First-principles data

- disodium molybdate [Fd-3m]: HSE06+D3 electronic permittivity 2.75
- magnesite (MgCO3) [R-3c]: r2SCAN+rVV10 isotropic shear modulus 74.0 GPa, isotropic Young's modulus 185 GPa, isotropic Poisson's ratio 0.247, elastic constant C11 277 GPa, elastic constant C12 78.9 GPa, elastic constant C13 64.3 GPa [measured: shear modulus = 68 GPa (magnesite, single crystal, 298 K, isotropic average), Young's modulus = 169.7 GPa (magnesite), Poisson's ratio = 0.247 (magnesite), C11 = 259 GPa (ultrasonic), C12 = 75.6 GPa (magnesite, 298 K), C13 = 61 GPa (Brillouin scattering)]